Pr2NiO4 (I4/mmm) by r²SCAN+U → volume 13 Å³ per atom [measured: Pr2NiO4 (Cmce): volume 13.16 Å³/atom (diffraction)]